[LC-ωPBE] B-vanadium pentoxide in C2/c, No. 15, Ru substituting for vanadium, 1/8 substitution: theoretical widest band gap in the vicinity of the Fermi level = 7.338 eV, theoretical energy separation between the highest filled and lowest empty states = 7.338 eV, net magnetic moment of the simulation cell (spin only) = 3 μB, max. atomic spin moment ms = 1.537 μB [experiment: V2O5 (Pmmn): band gap = 2.17 eV (n-type, bulk oxide)]
[DFT-HSE06] AsBi3S6 in Cmc21, No. 36 (remark: doubtful: a reported test of magnetic order or of stability may not show what is said of it): theoretical widest band gap in the vicinity of the Fermi level = 2.019 eV, theoretical energy separation between the highest filled and lowest empty states = 2.019 eV
[HSEsol] rubidium silver oxide (RbAgO2) in Cmcm, No. 63, P substituting for O, 1/16 substitution: theoretical widest band gap in the vicinity of the Fermi level = 2.141 eV, theoretical energy separation between the highest filled and lowest empty states = 2.141 eV, net magnetic moment of the simulation cell (spin only) = 1 μB, max. atomic spin moment ms = 0.464 μB
[DFT-HSE06] barium strontium titanium oxide (BaSr5TiO8) in Immm, No. 71, long dopant–dopant distance: theoretical widest band gap in the vicinity of the Fermi level = 4.217 eV, theoretical energy separation between the highest filled and lowest empty states = 4.217 eV, energy of the pair relative to the two isolated defects = -0.054 eV
[HSE06+D3(BJ)] Sb2SSeI2 in Pm, neutral Se-on-I antisite (3-fold site), 24-atom cell: theoretical widest band gap in the vicinity of the Fermi level = 1.342 eV, theoretical energy separation between the highest filled and lowest empty states = 0.000 eV
[HSE06+D3(BJ)] AgBiBr2S in Cmcm, No. 63, neutral Ag-site vacancy, periodic cell with 30 atoms: theoretical widest band gap in the vicinity of the Fermi level = 1.160 eV, theoretical energy separation between the highest filled and lowest empty states = 0.000 eV, max. atomic spin moment ms = 0.079 μB
[SG4] cesium lithium thallium chloride (Cs2LiTlCl6) in Fm-3m, No. 225, Na substituting for Li, 1/4 substitution: theoretical widest band gap in the vicinity of the Fermi level = 3.154 eV, theoretical energy separation between the highest filled and lowest empty states = 1.750 eV
[DFT-HSE06] Pb10S9Se in C2/m, neutral S vacancy (site 1 of 5), 40-atom cell: theoretical widest band gap in the vicinity of the Fermi level = 0.360 eV, theoretical energy separation between the highest filled and lowest empty states = 0.360 eV
[DFT-PBEsol] strontium aluminum niobium oxide (SrAlNbO5) in C2/c, No. 15, neutral Sr self-interstitial, periodic cell with 32 atoms: theoretical widest band gap in the vicinity of the Fermi level = 3.133 eV, theoretical energy separation between the highest filled and lowest empty states = 0.383 eV
[mBEEF] stannite Cu2CdSnS4 in I-42m: theoretical widest band gap in the vicinity of the Fermi level = 0.758 eV, theoretical energy separation between the highest filled and lowest empty states = 0.374 eV [experiment: band gap = 1.38 eV (tetragonal)]
[DFT-HSE06] AgNCO in R-3, Ga substituting for Ag, 1 in 6: theoretical widest band gap in the vicinity of the Fermi level = 3.933 eV, theoretical energy separation between the highest filled and lowest empty states = 3.933 eV
[DFT-PBEsol] strontium scandium tantalum oxide (Sr2ScTaO6) in C2/m, No. 12, Ba substituting for Sr, 1/6 substitution: theoretical widest band gap in the vicinity of the Fermi level = 3.398 eV, theoretical energy separation between the highest filled and lowest empty states = 3.398 eV
[DFT-HSE06] Pb2CdSeTe2 in P-3m1, Sb substituting for Te, 1 in 8: theoretical widest band gap in the vicinity of the Fermi level = 0.424 eV, theoretical energy separation between the highest filled and lowest empty states = 0.000 eV
[DFT-HSE06] Cu2ZnSnSe4 in I-42m (remark: doubtful): theoretical widest band gap in the vicinity of the Fermi level = 0.750 eV [experiment: Cu2ZnSnSe4 (tetragonal (kesterite or stannite), I-4): band gap = 0.95 eV (300 K, spectroscopic ellipsometry)]
[r²SCAN+rVV10] indium vanadate-I, Te substituting for In (site 1 of 2), doped with 12.5% tellurium: theoretical widest band gap in the vicinity of the Fermi level = 1.936 eV, theoretical energy separation between the highest filled and lowest empty states = 0.798 eV
[sX-LDA] Cu2SiTe3 in Fdd2, No. 43: theoretical widest band gap in the vicinity of the Fermi level = 0.683 eV, theoretical energy separation between the highest filled and lowest empty states = 0.683 eV
[SCAN0] NaBaIrH6 in F-43m: theoretical widest band gap in the vicinity of the Fermi level = 5.505 eV, theoretical energy separation between the highest filled and lowest empty states = 5.505 eV
[DFT-HSE06] RaSrBr4 in R-3m, neutral Sr interstitial, 24-atom cell (remark: doubtful: the moment doesn't fit the electron count, so bands are partly filled on this k-mesh): theoretical widest band gap in the vicinity of the Fermi level = 4.952 eV, theoretical energy separation between the highest filled and lowest empty states = 0.000 eV, net magnetic moment of the simulation cell (spin only) = 1.75 μB, max. atomic spin moment ms = 0.251 μB
[DFT-HSE06] lanthanum zirconium oxide (La2ZrO5) in Cmcm, No. 63, neutral Li at an interstitial site, periodic cell with 32 atoms: theoretical widest band gap in the vicinity of the Fermi level = 4.659 eV, theoretical energy separation between the highest filled and lowest empty states = 0.000 eV
[N12-SX] sodium chromium selenide (NaCr5Se8) in C2/m, No. 12: theoretical widest band gap in the vicinity of the Fermi level = 1.312 eV, theoretical energy separation between the highest filled and lowest empty states = 1.312 eV, max. atomic spin moment ms = 2.902 μB
[DFT-HSE06] CdZn7S6Te2 in P3m1: theoretical widest band gap in the vicinity of the Fermi level = 1.063 eV, theoretical energy separation between the highest filled and lowest empty states = 1.063 eV
[HSE06+D3(BJ)] As3S6Sc in P21/m, No. 11, Sb substituting for As (site 3 of 3), 1/12 substitution: theoretical widest band gap in the vicinity of the Fermi level = 1.271 eV, theoretical energy separation between the highest filled and lowest empty states = 1.271 eV
[DFT (LDA)] M-YTaO4 in C2/c, Li substituting for Ta, 1 in 8: theoretical widest band gap in the vicinity of the Fermi level = 3.625 eV, theoretical energy separation between the highest filled and lowest empty states = 0.000 eV [experiment: undoped YTaO4 (C2/c): optical gap = 5.0 eV (single crystal, absorption edge from Tauc plots of polarized transmittance)]
[TPSSh] magnesium cadmium tin oxide (MgCd2Sn3O6) in P1, No. 1: theoretical widest band gap in the vicinity of the Fermi level = 2.329 eV, theoretical energy separation between the highest filled and lowest empty states = 2.329 eV